Task: estimate the r2SCAN meta-GGA result for Tm₅URu₆ in Immm.
Answer: modulus of elasticity in shear 38 GPa and Young's modulus (Y) 104 GPa

Task: estimate the HSE06 with independent particles result for Cu₂SiTe₃ in Cc.
Answer: HSE06 high-frequency dielectric constant in the independent-particle approximation 10.34 and α_HSE06(248 nm) 95.90 per μm

Task: estimate the rev-vdW-DF2 result for Sr₂N in R-3m.
Answer: magnetization M 0.0 μ_B/atom

Q: What does r2SCAN, of the electrons alone, at long wavelengths give for GeAs₄Te₇ in P-3m1?
A: The double refraction is 2.132 and the index of refraction (n) is 7.504.

Q: What does HSE06 with spin-orbit coupling where it matters, at 300 K give for Li₂GeO₃ in Cmc2₁?
A: The hole density-of-states effective mass (HSE06) is 7.56 m₀.

Task: estimate the HSE06 hybrid DFT result for CaLa2TiO6 in P21/c.
Answer: E_form -3.4 eV atom⁻¹

Q: What does r2SCAN meta-GGA give for CuGeAsTe in Pca21?
A: The mean atomic volume is 24 Å³/atom.

Task: estimate the r2SCAN meta-GGA result for Hf₃Rh₄Si₄ in Immm.
Answer: mean atomic volume 15 Å³/atom

Q: What does r2SCAN meta-GGA give for ZrGeTe3 in Pnma?
A: The magnetization M is 0.0 μ_B/atom.

Task: estimate the r2SCAN meta-GGA result for HfZr₂O in C2/c.
Answer: rms group velocity of electrons at the Fermi energy 3.08 10⁵ m/s, ωp,a 1.60 eV, plasma frequency ωp along b 1.61 eV and plasma frequency along the c axis 2.38 eV

Task: estimate the Boltzmann equation in r2SCAN, with Re's mass set to 52 result for SrCrReO₆ in P312 (temperature: 300, mass of: Re, mass: 52.0) (remark: without scattering by spins).
Answer: κl,avg (300 K, BTE, r2SCAN, mass of one element modified) 5.07 W/m-K, lattice thermal conductivity along the most conductive direction at 300 K (BTE, r2SCAN, atomic mass of one element changed) 5.85 W/m-K, κ_lat along the lowest-conductivity axis (T = 300 K, BTE, r²SCAN, mass of one atomic species changed) 3.49 W/m-K, r2SCAN-BTE phonon thermal conductivity anisotropy factor (highest/lowest direction) at 300 K after changing the atomic mass of one element 1.68, isotopically pure average lattice thermal conductivity at 300 K (r2SCAN, BTE, one element's mass changed) 5.08 W/m-K and BTE-calculated LTC along the a axis at 300 K using r2SCAN with one element assigned a different mass 5.85 W/m-K

Task: estimate the HSE06 hybrid DFT result for Mg₄ZnS₅ in R3m (temperature: 300).
Answer: largest principal value of the lattice thermal conductivity tensor at 300 K (HSE06, phonon BTE) 20.36 W/m-K, average lattice thermal conductivity without isotope scattering at 300 K from the Boltzmann transport equation using HSE06 17.82 W/m-K, proportion of heat-carrying phonon scattering due to 4-phonon interactions at 300 K (Peierls-Boltzmann equation, HSE06 hybrid functional) 9.6 %, Λ at κ_cum/κL = 0.5 (HSE06 phonon BTE, 300 K) 56.3 nm, a-axis lattice thermal conductivity at 300 K (BTE, HSE06) 20.36 W/m-K and κph,b (300 K, HSE06 BTE) 20.36 W/m-K

Q: What does r2SCAN meta-GGA give for half-Heusler CoMnTe(211) surface?
A: The surface formation energy is 1.2 J/m2.

Q: What does the Bethe-Salpeter equation for an X-ray absorption spectrum (on r2SCAN's bands) give for MgAl₂SiN₄ in Pmn2₁ (remark: at one of N's 3 sites)?
A: The BSE absorption cross-section at the first N K-edge peak is 3.22 Mb.

Q: What does r2SCAN+U give for CaCu2Sc2O6 in C2/m?
A: The maximum atomic magnetic moment μ_max is 0.59 μB, the magnetization is 0.00 T and the energetic preference for ferromagnetism over the lowest-lying alternative ordering is -188 meV per magnetic atom.

Q: What does r2SCAN meta-GGA give for Sc₃CBi in Pm-3m?
A: The modulus of elasticity in shear is 72 GPa and the Young's modulus (Y) is 174 GPa.

Q: What does r2SCAN meta-GGA give for Sc2SnTe4 in C2/m?
A: The density is 5.31 g/cm^3, the signed distance to the hull of all other phases (positive above) is 24 meV per atom and the E_coh is 4.00 eV atom⁻¹.

Q: What does r2SCAN meta-GGA give for LuZrGe₄ in Amm2?
A: The density is 8.08 g/cm^3, the signed distance to the hull of all other phases (positive above) is -7 meV per atom, the E_coh is 4.87 eV atom⁻¹ and the DOS at the Fermi level is 0.27 per eV per atom.

Task: estimate the r2SCAN meta-GGA result for Sc₄BSe₃ in R-3m.
Answer: plasma frequency anisotropy ωp,mid/ωp,max along the principal axes 1, α_sol (flat surface) 54 %, T_vis (daylight, 10 nm thick film) 55 %, −Re(ε)/Im(ε) at a wavelength of 633 nm 0.28, reflectance at 633 nm 46 % and ΔR between polarizations at 633 nm 15 points

Q: What does r2SCAN+rVV10 give for wurtzite-stannite Ag₂HgSnSe₄?
A: The mean atomic volume is 28 Å³/atom.
In experiments on it, the volume is 27.13 Å³/atom (diffraction).

Task: estimate the r2SCAN meta-GGA result for MnFe₁₄Al in Cmmm.
Answer: E_form 0.0 eV atom⁻¹

Task: estimate the r2SCAN+rVV10 result for Ag₂S in Cmcm.
Answer: frequency of the lowest-lying optic mode at the zone centre 33 cm-1, highest Γ-point phonon frequency including LO–TO splitting 299 cm-1 and polar coupling factor 1/ε(∞) − 1/ε(0) 0.0529

Task: estimate the r2SCAN+rVV10 result for Ga₂GeTe in I-42d.
Answer: largest longitudinal-mode acousto-optic figure of merit 88.70 10⁻¹⁵ s³/kg, maximum Brillouin figure of merit n⁷p²/(ρv) 2087.5 10⁻⁹ m² s/kg, pressure derivative of the average refractive index (dn/dP) -37.09 10⁻³ per GPa and max. stress optical coefficient (SOC) 24.9 per TPa

Q: What does HSE06 hybrid DFT give for ZrCuSiAs-type LaMnAsO in P4/nmm?
A: The computed smallest direct band-gap energy Eg,dir is 1.77 eV.
Experimentally, it has a band gap of 1.1 eV (ZrCuSiAs type, approximate value).